Simulation summary

At the DFT (r2SCAN) level, orthorhombic Ca$_{2}$Au$_{3}$Ga (Pmm2, orthorhombic) (remark: without LO-TO splitting) shows a highest-frequency Γ mode without LO–TO splitting of 206 cm-1.
At the DFT (PBEsol) level, rhombohedral Sc$_{3}$In$_{3}$GaN$_{7}$ (R3m, rhombohedral) ((0001)-plane biaxial strain: -1%) (remark: without LO-TO splitting) shows a highest-frequency Γ mode without LO–TO splitting of 647 cm-1.
According to PET-OMat-S (machine-learned potential), chalcopyrite AgInSe2 (I-42d) (+1% biaxial strain in the (110) plane) (remark: without LO-TO splitting) has a highest-frequency Γ mode without LO–TO splitting of 189 cm-1. Experiment gives unstrained AgInSe2 (I-42d) a highest zone-centre phonon of 219 cm⁻¹ (single crystal, polarised far-infrared reflectivity at room temperature).
At the DFT (PBEsol) level, monoclinic CsPdCl$_{3}$ (C2/m, monoclinic) (at the lattice parameters of CsPdBr$_{3}$) (remark: without LO-TO splitting) shows a highest-frequency Γ mode without LO–TO splitting of 342 cm-1.
According to PET-OMat-S (machine-learned potential), KAlSbH (R3m) (remark: without LO-TO splitting) has a highest-frequency Γ mode without LO–TO splitting of 1552 cm-1.
According to rigid-ion Morse (force field), rutile GeO$_{2}$ ([001], [110] shear strain component = +6.75%) (remark: without LO-TO splitting) has a highest-frequency Γ mode without LO–TO splitting of 983 cm-1. Measurements on unstrained GeO2 (rutile-type, P42/mnm) find a highest zone-centre phonon of 873 cm⁻¹ (300 K, micro-Raman spectroscopy).
At the PET-OMat-S (machine-learned potential) level, tetragonal In$_{2}$Ga$_{2}$AlAs$_{5}$ (I$\bar{4}$m2, tetragonal) ((001)-plane biaxial strain: -1.6%) (remark: without LO-TO splitting) shows a highest-frequency Γ mode without LO–TO splitting of 357 cm-1.
According to DFT (r2SCAN), rock salt PbTe (Fm$\bar{3}$m, cubic) (uniaxially strained by +2.25% along [110]) (remark: without LO-TO splitting) has a highest-frequency Γ mode without LO–TO splitting of 22 cm-1. As measured, unstrained PbTe (rocksalt, Fm-3m) has a highest zone-centre phonon of 31.46 cm⁻¹ (296 K, inelastic neutron scattering).
At the DFT (PBEsol) level, monoclinic BaPd$_{2}$Sn$_{2}$ (C2/m, monoclinic) (uniaxially strained by +1.6% along [100]) (remark: without LO-TO splitting) shows a highest-frequency Γ mode without LO–TO splitting of 186 cm-1.
According to DFT (PBEsol), trigonal SnSiC (P$\bar{3}$m1, trigonal) (uniaxially strained by -1.5% along [1$\bar{1}$00]) (remark: without LO-TO splitting) has a highest-frequency Γ mode without LO–TO splitting of 838 cm-1.
According to HSE06+D3(BJ), orthorhombic AuNCO (Cmcm, orthorhombic) (at the lattice parameters of AgNCO) (remark: without LO-TO splitting) has a highest-frequency Γ mode without LO–TO splitting of 2234 cm-1.
According to r²SCAN+D4, tetragonal ZnAlBO$_{4}$ (I$\bar{4}$, tetragonal) ((001)-plane biaxial strain: -0.8%) (remark: without LO-TO splitting) has a highest-frequency Γ mode without LO–TO splitting of 943 cm-1.
According to DFT (r2SCAN), Sr3PdAs4 (Immm) (+2.4% biaxial strain in the (001) plane) (remark: without LO-TO splitting) has a highest-frequency Γ mode without LO–TO splitting of 221 cm-1.
According to PET-MAD-S 1.6 (machine-learned potential), A15 Nb$_{3}$Au ((110)-plane biaxial strain: +1%) (remark: without LO-TO splitting) has a highest-frequency Γ mode without LO–TO splitting of 269 cm-1.
At the DFT (PBEsol) level, beta-SrCN$_{2}$ (at p = 8 GPa) (remark: without LO-TO splitting) shows a highest-frequency Γ mode without LO–TO splitting of 2116 cm-1.
According to vdW-DF-C09, Cd3ZnTe4 (Amm2) (remark: without LO-TO splitting) has a highest-frequency Γ mode without LO–TO splitting of 179 cm-1.